TiNbV2N4 (space group P3m1) by BEEF-vdW -> density of states within about 0.2 eV of the Fermi level 0.501 states/eV per atom
LaCu3Si (space group P4mm, No. 99) by r²SCAN -> resistivity times mean free path, ρλ (along c) 10.41 10⁻¹⁶ Ω m²
AgCuAl2Te4 (space group I-42m) by DFT-LDA (remark: without LO-TO splitting) -> highest zone-center phonon frequency 343 cm-1
LiIrS2 (space group P-3m1) by PET-OMAD-S (machine-learned potential) -> shear modulus (Hill average) 35.14 GPa, Young's modulus (Hill average) 90.83 GPa, elastic constant C11 182.8 GPa, elastic constant C12 60.98 GPa, elastic constant C13 36.61 GPa, elastic constant C33 82.07 GPa
ZrAgAl2 (space group P4/mmm, No. 123) by DFT-LDA -> formation energy -0.43 eV/atom
CdPdAu6 (space group I4/mmm) by DFT-LDA (remark: doubtful) -> density of states within about 0.2 eV of the Fermi level 0.314 states/eV per atom
WIrNiSi3 (space group Pmm2, No. 25) by GGA-PBEsol -> volume 15.0 Å³/atom
RbK2H2F (space group I4/mmm, No. 139), -0.75% biaxial strain parallel to (001) by r²SCAN -> strain normal to the (001) plane 0.278 %
Mg3ZnSi2O8 (space group Cm, No. 8) by r²SCAN -> formation energy -2.66 eV/atom
sphalerite-type CdTe, uniaxially strained by +2% along [001] by HSE -> computed band gap 1.47 eV; vs experiment: unstrained CdTe (zinc blende, F-43m): band gap = 1.47 eV (298 K)
SrCO3 (space group Imm2) by GGA-PBEsol -> bulk modulus 63 GPa; vs experiment: SrCO3 (Pnma): bulk modulus = 64 GPa (Brillouin scattering)
Ca2SnGeSe4 (space group P2/m, No. 10) by HSE -> volume 25.9 Å³/atom
SbSAt (space group P2_1/m, No. 11) by DFT-LDA -> volume 32.9 Å³/atom
Fe2P-type Pt2Ge by PET-OMat-S (machine-learned potential) -> formation energy -0.35 eV/atom
Zr2Ti2SnSb (space group I4mm, No. 107) by PET-OMAD-S (machine-learned potential) -> bulk modulus 109 GPa
Ag2AlBSe4 (space group I-4, No. 82) by PET-OMAD-S (machine-learned potential) -> elastic constant C44 14.23 GPa, Poisson's ratio (Hill average) 0.385, longitudinal speed of sound in a polycrystal 4.069 km/s, transverse speed of sound in a polycrystal 1.759 km/s, elastic Debye temperature 213.4 K
SrRuIrAs2 (space group I-4m2, No. 119) by r2SCAN+SOC -> density of states within about 0.2 eV of the Fermi level 0.347 states/eV per atom
K4H2ClBr (space group P2/m, No. 10) by PBEsol+D3 -> bulk modulus 14 GPa
NaLiZnSnSe4 (space group Pc, No. 7) by PET-OMat-S (machine-learned potential) -> shear modulus (Hill average) 10.66 GPa, Young's modulus (Hill average) 28.46 GPa, Poisson's ratio (Hill average) 0.335, longitudinal speed of sound in a polycrystal 3.303 km/s, transverse speed of sound in a polycrystal 1.646 km/s, elastic Debye temperature 181.2 K
FeSi (space group Pm-3m) by r²SCAN -> bulk modulus 271 GPa; vs experiment: bulk modulus = 225 GPa (powder, experimental equation of state to 67 GPa)
B19 TiPd (space group Pmma, No. 51), +1.2% biaxial strain parallel to (100) by GGA-PBEsol -> lowest optical phonon at the zone centre (negative if imaginary) 76.81 cm⁻¹
WTi2Ru5 (space group Fmm2, No. 42), in the unit cell of WMo2Ru5 by r²SCAN -> density of states within about 0.2 eV of the Fermi level 1.037 states/eV per atom
cubic perovskite CsCaBr3 (space group Pm-3m, No. 221), uniaxially strained by +1% along [001] by GGA-PBEsol -> lowest optical phonon at the zone centre (negative if imaginary) 28.13 cm⁻¹
WVN (space group P3m1, No. 156) by GGA-PBEsol -> volume 11.2 Å³/atom